AgRh4Ti5 (P4/mmm); r2SCAN+rVV10; enthalpy of formation -0.61 eV atom⁻¹
AsB3N2 (I-4m2, #119); DSH; calculated energy band gap 1.71 eV
TaW2Ga (P4/mmm); MS-PBEl; electronic density of states near the Fermi level (within about 0.2 eV) 0.684 states/eV per atom; ⟨vF⟩ 3.662 10⁵ m/s
Al2As3Ga3N2 (R3m, #160); r²SCAN; density 4.775 g/cc; ⟨dNN⟩ 2.144 angstrom; unit-cell parameter a 3.691 angstrom; c-axis lattice parameter 45.62 angstrom; ⟨dNN⟩ (As site, 4-fold coordination) 2.377 angstrom
indium aluminum arsenide (In2AlAs3) (C2221, #20); PBEsol (remark: without LO-TO splitting); highest phonon wavenumber at q = 0 (without LO–TO splitting) 344 1/cm
H4La4S2SeTe (C2/m, #12), (001) plane strained biaxially by +1.6%; HSE06; calculated minimum direct energy gap 2.904 eV
W-Mo-Ir-Al compound WMoIrAl (F-43m, #216); HSE06; Poisson's ratio from the Hill-averaged bulk and shear moduli 0.288; polycrystalline P-wave velocity 5.755 km s⁻¹; S-wave velocity of the polycrystalline material 3.140 km s⁻¹; θD^el 425.6 K
tetragonal KN3; PBEsol; V/N 16.2 Å³/atom; vs measured: volume = 16.62 Å³/atom (diffraction)
indium iron fluoride (InFeF6) (P-1, #2), under uniaxial strain of -0.5% in the [11-20] direction; r2SCAN+rVV10; highest spin magnetic moment among all atomic sites 4.185 μB; ΔE vs. the undeformed cell 0.041 meV/atom; σ (uniaxial, tension positive) -0.202 GPa
NbSSe3W (P3m1, #156); HSE06+D3(BJ); calculated energy band gap 0.00 eV
RbMgInCl6 (P312); PBEsol; me* 0.73 m_e
calcium iridium hydride (Ca2IrH5) (I4mm, #107); PET-OMAD-S (machine-learned potential); softest optical mode frequency at q = 0 (negative if unstable) 157.7 1/cm
Ta-Ti-W compound TaTi2W3 (Amm2, #38); r2SCAN+SOC; enthalpy of formation -0.01 eV atom⁻¹
Mn4S3Te (Cm), on the lattice of Cd4S3Te; vdW-DF-cx; total magnetic moment per atom 2.50 μ_B/atom
ordered SrS0.5Te0.5 (R-3m, #166); DD-r2SCANH; calculated energy band gap 2.98 eV
molybdenum sulfide (MoS2) (R-3m, #166), lattice parameters set to HfS2 values; r2SCAN+rVV10 (remark: without LO-TO splitting); highest phonon wavenumber at q = 0 (without LO–TO splitting) 301 1/cm; vs measured: unstrained MoS2 (P63/mmc): highest zone-centre phonon = 470 cm⁻¹ (300 K, infrared reflectivity)